First-principles data

[GW (G0W0@PBE)] HfSiO4 [F-43m], -3.6% uniaxial strain along [111], other dimensions held: calculated minimum vertical band gap = 7.130 eV
[PBEsol+D3] β-lutetium pyrosilicate, +2% (010) biaxial strain: calculated minimum vertical band gap = 4.587 eV [observed: unstrained Lu2Si2O7 (C2/m): optical gap = 7.15 eV (10 K, exciton peak in synchrotron VUV luminescence excitation)]
[HSE06@PBE] wurtzite cadmium selenide: calculated minimum vertical band gap = 1.445 eV [observed: band gap = 1.73 eV (bulk)]
[PBE0@PBE] ordered Ge0.5Si0.5O2 [C2, monoclinic], (001) biaxial strain, ε∥ = +2.4%, ε⊥ = 0: calculated minimum vertical band gap = 7.016 eV
[HSE06] Hf3SiO8 [C2/m]: calculated minimum vertical band gap = 4.373 eV
[GW (G0W0@PBE)] 3C-SiC [F-43m]: calculated minimum vertical band gap = 5.618 eV [observed: smallest direct gap = 6.0 eV (cubic, 300 K)]
[PBE0] Ga3SbAs2 [P3m1, trigonal]: calculated minimum vertical band gap = 1.200 eV
[PBE0@PBE] Mo2SSe3, sheet: calculated minimum vertical band gap = 2.588 eV
[HSE06@PBE] InBN2 [P3m1, trigonal]: calculated minimum vertical band gap = 1.915 eV
[PBE0@PBE] monoclinic Ba2BiTaO6, +1% (001) biaxial strain: calculated minimum vertical band gap = 4.467 eV [observed: Ba2BiTaO6 (R-3): band gap = 3.2 eV (film, 40 nm, optical absorption)]
[HSE06@PBE] cubic CsO4Cl [F-43m], +0.5% uniaxial strain along [110]: calculated minimum vertical band gap = 7.213 eV
[HSE06@PBE] rock-salt rubidium chloride [Fm-3m, cubic], 1.5 GPa: calculated minimum vertical band gap = 6.475 eV [observed: RbCl (Fm-3m) at ambient pressure: band gap = 8.3 eV]
[HSE06@PBE] ordered Cs0.5Na0.5F [R-3m, rhombohedral], +0.5% (0001) biaxial strain: calculated minimum vertical band gap = 7.493 eV
[PBE] cesium thallium iodide CsTlI2 [P4/mmm, tetragonal]: calculated minimum vertical band gap = 2.854 eV
[HSE06@PBE] hexagonal cadmium telluride, 1 GPa: calculated minimum vertical band gap = 1.388 eV [observed: CdTe (hexagonal, P63mc): optical gap = 1.41 eV (SILAR-grown polycrystalline film, 272 nm thick, grain size about 22 nm)]
[HSE06@PBE] mercury zinc tin oxide HgZnSn2O6 [R3, rhombohedral]: calculated minimum vertical band gap = 2.070 eV
[r²SCAN+D3(BJ)] zinc tin oxide ZnSnO2 [P4mm, tetragonal]: calculated minimum vertical band gap = 2.049 eV
[HSE06@PBE] ordered GeS0.5Se1.5 [C2, monoclinic], [001] axis strained uniaxially by -1.6%: calculated minimum vertical band gap = 2.675 eV
[GW (G0W0@PBE)] calcium magnesium antimonide CaMg2Sb2 [P-3m1, trigonal]: calculated minimum vertical band gap = 2.031 eV
[HSE06@PBE] hawleyite (cadmium sulphide): calculated minimum vertical band gap = 1.916 eV [observed: band gap = 2.5 eV (β, zincblende)]
[GW (G0W0@PBE)] rock-salt lithium iodide: calculated minimum vertical band gap = 6.029 eV [observed: band gap = 6.1 eV (rock salt, mostly low-temperature values)]
[PBEsol] tetragonal PbTiO3 [P4mm], +3.6% biaxial strain in the (100) plane: calculated minimum vertical band gap = 2.406 eV
[HSE06] In5PAs4 [I-4m2]: calculated minimum vertical band gap = 0.532 eV
[MS2] HfSi7C8 [P3m1]: calculated minimum vertical band gap = 1.402 eV
[HSE06@PBE] Ga5P2As2Sb [Cm]: calculated minimum vertical band gap = 1.299 eV
[HSE06@PBE] WMoSe2Te2 [P-6m2, hexagonal], -2.4% (0001) biaxial strain: calculated minimum vertical band gap = 1.362 eV
[PBE] lutetium tantalate [Cmmm, orthorhombic]: calculated minimum vertical band gap = 2.801 eV
[PBEsol] potassium yttrium oxide KYO2 [R-3m, rhombohedral]: calculated minimum vertical band gap = 4.214 eV
[HSE06] BN [Fmm2], +2.4% uniaxial strain along [100]: calculated minimum vertical band gap = 5.846 eV [observed: BN (hexagonal layered, P63/mmc): smallest direct gap = 6.36 eV (film, 300 K, photocurrent excitation spectroscopy)]
[HSE06] CdO [F-43m]: calculated minimum vertical band gap = 0.999 eV [observed: CdO (Fm-3m): smallest direct gap = 2.2 eV]
[HSE06@PBE] lead monoxide, two-dimensional structure, biaxially strained in plane by +1%: calculated minimum vertical band gap = 3.939 eV
[HSE06@PBE] tin tungsten oxide SnWO5 [I4mm, tetragonal], 12 GPa: calculated minimum vertical band gap = 3.852 eV